Computed values

formula, space group, system, expt., method, remark, result
InGaO3, R3c, -, -, PBE, -, crystallographic density Dx 6.705 g/cm^3; ⟨dNN⟩ 2.001 angstrom; lattice parameter along the a axis 5.330 angstrom; lattice parameter c 14.04 angstrom; Ga–neighbour distance averaged over the 6 closest atoms 2.057 angstrom
Ta2SeS4, C2/m, -, -, PBE+D3(BJ), -, S–neighbour distance averaged over the 2 closest atoms 2.436 angstrom; Se–neighbour distance averaged over the 2 closest atoms 2.532 angstrom
(010) FeB-type lanthanum monosilicide surface, -, 4.0 Å thick film, -, PBE, doubtful: it includes the strain energy of another functional's geometry, γ_surf 0.86 J/m2
(110) Ru2NbTi surface, Fm-3m, 4.4 Å thick film, -, PBEsol, doubtful, density of states N(E) averaged over approximately EF ± 0.2 eV 0.896 states/eV per atom
Al3Cu2, -, "slab model of the (010) surface, thickness ≈ 9 Å, indexed as {331} in the underlying cubic cell, In substituted for the outermost Al", -, RPBE, -, WF 3.82 eV
(001) BiCdS2Cl surface, Pnma, 18.8 Å thick film, -, HSE06@PBE, -, theoretical electronic band gap 1.86 eV
Pb3SSeTe, Imm2, "(010) surface, 12.6 Å film", -, PBE, -, ⟨dNN⟩ 2.877 angstrom; film thickness measured between the outermost atomic centers 10.20 angstrom; minimum nearest-neighbour distance 2.720 angstrom
NiSe (nickel selenide), P4/nmm, "ultrathin sheet, 3-layer slab", -, PBE+D3(BJ), -, density of states N(E) averaged over approximately EF ± 0.2 eV 1.232 states/eV per atom
InNaSi2O6, C2/c, -, volume 11.59 Å³/atom (diffraction), MACE-MPA-0 (machine-learned potential), -, volume 12.1 A^3/atom
SnTaSe4, P2/m, "ultrathin sheet, 1 monolayer", -, vdW-DF-C09, -, density of states N(E) averaged over approximately EF ± 0.2 eV 0.443 states/eV per atom
WTiN2, P-3m1, "(10-10) surface, 7.3 Å film", -, PBE, -, γ_surf 2.12 J/m2
ScSbSeTe2, R3m, -, -, LDA, -, volume 27.7 A^3/atom
Bi2Sb2As2Se2Te7, -, ultrathin sheet, -, PBE, doubtful, electron affinity 4.63 eV
hcp Ni, P63/mmc, -, "Ni (Fm-3m): volume 10.94 Å³/atom (293 K, diffraction)", EAM (force field), -, volume 10.9 A^3/atom
HfSeS, P3m1, "ultrathin sheet, 1 monolayer", -, PBE, -, theoretical direct band gap 1.686 eV
(11-20) CuTi surface, P-6m2, 4.0 Å thick film, -, LDA, -, WF 3.52 eV